Simulation summary

Within r2SCAN, orthorhombic Al6PAs3Sb2 (Pmm2) is found to have a CBM effective mass of 0.38 m_e.

Within BLYP, HfO2 (Pca21) is found to have a calculated E_g^dir of 4.473 eV. When HfO2 (monoclinic, P21/c) is measured, the smallest direct gap is 5.61 eV (powder, 300 K, diffuse reflectance).

Within LDA+SOC, galena (PbS) (Fm-3m) (remark: doubtful: the gap is so narrow that the bands may be crossed or inverted) is found to have a calculated E_g^dir of 0.053 eV. When it is measured, the smallest direct gap is 0.41 eV (rocksalt, 300 K).

trigonal Mg3Sb2 (P-3m1) (biaxially strained by -3% in the (10-10) plane) was studied in SevenNet-0+D3(BJ) (machine-learned potential), where its lowest optical phonon frequency at Γ (imaginary shown as negative) equals 77.84 cm⁻¹.

trigonal Sn5Si7 (P3m1) was studied in LDA (remark: doubtful: the gap is so narrow that the bands may be crossed or inverted), where its calculated band gap E_g equals 0.11 eV.

wurtzite AlAs (P63mc) was studied in HSE06, where its calculated band gap E_g equals 2.45 eV. Measurements on AlAs (F-43m) find a band gap of 2.16 eV.

Ge4TeSe3 (R3m) was studied in LDA, where its V/N equals 22.7 Å3/atom.

Within EAM (force field), orthorhombic W2Co2CuAl3 (Pmmm) (remark: doubtful: it relaxed to a cell whose proportions differ from the given one's by over 8%) is found to have a G_Hill of 38.52 GPa, an E_VRH of 106.1 GPa, an isotropic Poisson ratio (VRH) of 0.377, a longitudinal sound velocity v_l (polycrystalline) of 4.678 km/s, a polycrystalline transverse sound velocity of 2.079 km/s and a θ_D from elastic constants of 285.3 K.

Within PBEsol, NbSi3C4 (P3m1) is found to have a length of lattice vector a of 3.131 Å, a unit cell dimension c of 10.61 Å, a density ρ of 4.151 g/cm³ and a mean NN distance of 1.919 Å.

Within RPBE, CuPt-ordered InGaAs2 (R3m) (biaxially strained by +2.4% in the (0001) plane) (remark: doubtful: the gap is so narrow that the bands may be crossed or inverted) is found to have a calculated E_g^dir of 0.168 eV. In the lab, Ga0.5In0.5As (alloy, F-43m) shows a band gap of 0.72 eV (polycrystal, 300 K, direct, n = 5e16 to 2.5e18 cm-3, photoconductivity).

hexagonal PbHgSeTe (P63mc) (ε_biax = +2.4% in the (0001) plane, all other strains zero) was studied in HSE06, where its calculated band gap E_g equals 0.64 eV.

Pb2CGe (Cm) was studied in revPBE+D3(BJ), where its density of states N(E) averaged over approximately E_F ± 0.2 eV equals 0.164 states/eV per atom.